1. NdIr3B2 in P6/mmm: GGA-PBEsol crystal density 15.45 g/cm^3, mean nearest-neighbor separation 2.302 angstrom, lattice parameter a 5.627 angstrom, lattice constant c 2.909 angstrom, average distance from the Nd site to its 20 nearest neighbors 3.166 angstrom
2. MnHgTe2 in P-4m2: PET-OMat-S (machine-learned potential) (remark: not the ground state) elastic stiffness constant C44 16.78 GPa
3. Mo3VS6Se2 in Pm: vdW-DF-cx (remark: doubtful: it includes the strain energy of another functional's geometry) heat of formation -1.02 eV/atom
4. ordered In1.5Ga0.5O3 in R3, biaxial ε∥ = +1.2%, (11-20) plane: GGA-PBEsol volume 12.1 Å3/atom
5. MnFe3Pt2Pd2 in Pmmm: GGA-PBEsol density of states N(E) averaged over approximately EF ± 0.2 eV 1.132 states/eV per atom, spin polarization ratio near the Fermi energy -39.25 %, highest spin moment of any atom 3.122 Bohr magnetons
6. hexagonal NiS, biaxial ε∥ = +1.2%, (0001) plane: GGA-PBE frequency of the lowest Γ-point optical mode (negative values denote imaginary frequencies) 69.00 1/cm
7. Fe4Mn3NaO12 in Im-3: PBE+U lattice parameter a 7.475 angstrom
8. ordered W0.25Mo0.75SSe in P3m1, biaxial ε∥ = -1%, (0001) plane: r2SCAN+rVV10 (remark: doubtful) average electron effective mass 0.62 m_e
9. IrLaKO4 in I4mm: GGA-PBE (remark: doubtful: it includes the strain energy of another functional's geometry) heat of formation -1.80 eV/atom
10. PtIr6 in R-3m, ε_[0001] = +0.5%, uniaxial: GGA-PBE volume 14.7 Å3/atom
11. ZrNI, 2D form: GGA-PBEsol valence band maximum below the vacuum level 5.07 eV
12. ordered In0.5Ga0.5N in P3m1, ε_[11-20] = -1.5%, uniaxial: HSE06@PBE calculated direct band gap 1.313 eV [experiment: In0.5Ga0.5N (alloy, wurtzite, P63mc): band gap 1.75 eV (film, 295 K, optical absorption)]
13. YSc2In2N5 in Imm2: GGA-PBEsol polycrystalline shear modulus in the Voigt-Reuss-Hill approximation 112.2 GPa, aggregate Young's modulus Y (VRH) 280.7 GPa, Poisson's ratio (Voigt–Reuss–Hill average) 0.250, longitudinal wave speed cL in a polycrystal 7.238 km/s, polycrystalline transverse sound velocity 4.177 km/s
14. CoRuMoTi3 in P4mm, biaxial ε∥ = +0.5%, (001) plane: GGA-PBE lattice parameter a 3.093 angstrom, lattice constant c 9.195 angstrom, crystal density 7.541 g/cm^3, mean nearest-neighbor separation 2.656 angstrom, shortest Mo–X distance (X in the first shell) 2.685 angstrom, longest Mo–neighbour distance in the first coordination sphere 2.712 angstrom
15. MoTiN in I41md, biaxial ε∥ = +0.8%, (001) plane: GGA-PBE density of states N(E) averaged over approximately EF ± 0.2 eV 0.843 states/eV per atom, energy difference ΔE with respect to the unstrained lattice 1.876 meV per atom, average in-plane normal stress (+ tensile, − compressive) 3.307 GPa
16. InAgTl4H8 in Cmmm, using the Cs4AgInH8 cell parameters: WC density of states N(E) averaged over approximately EF ± 0.4 eV 0.218 states/eV per atom
17. PtZrGe in F-43m: PET-MAD-S 1.6 (machine-learned potential) frequency of the lowest Γ-point optical mode (negative values denote imaginary frequencies) 179.2 1/cm
18. ordered Sc0.25Ga0.25Al0.5N in P-42m: GGA-PBE calculated band-gap energy 3.01 eV
19. Ni9Pt2Co in P4/mmm: WC density of states N(E) averaged over approximately EF ± 0.4 eV 1.414 states/eV per atom, spin polarization ratio near the Fermi energy -59.53 %, highest spin moment of any atom 1.797 Bohr magnetons
20. PbGaAu4 in R3: PET-OMat-S (machine-learned potential) (remark: without LO-TO splitting) highest optical phonon frequency at Γ 162 1/cm
21. 2H-MoTe2 in P63/mmc, (0001) biaxial strain, ε∥ = +1.5%, ε⊥ = 0: optB88-vdW calculated direct band gap 0.828 eV [experiment: unstrained MoTe2 (P63/mmc): smallest direct gap 1.03 eV (room-temperature photoluminescence)]
22. PdIn in Pm-3m: r²SCAN density of states N(E) averaged over approximately EF ± 0.2 eV 0.318 states/eV per atom, ⟨vF⟩ 11.41 10⁵ m/s, m.p. 1159 K [experiment: melting point 1558 K]
23. M'-TaYO4, (001) biaxial strain, ε∥ = -2.25%, ε⊥ = 0: GGA-PBE hole effective mass (harmonic mean over directions) 1.843 m_e, energy difference ΔE with respect to the unstrained lattice 13.99 meV per atom, average in-plane normal stress (+ tensile, − compressive) -8.408 GPa
24. B2 AlPt in Pm-3m, biaxial ε∥ = +0.75%, (001) plane: r²SCAN density of states N(E) averaged over approximately EF ± 0.2 eV 0.319 states/eV per atom, energy difference ΔE with respect to the unstrained lattice 1.065 meV per atom, average in-plane normal stress (+ tensile, − compressive) 0.829 GPa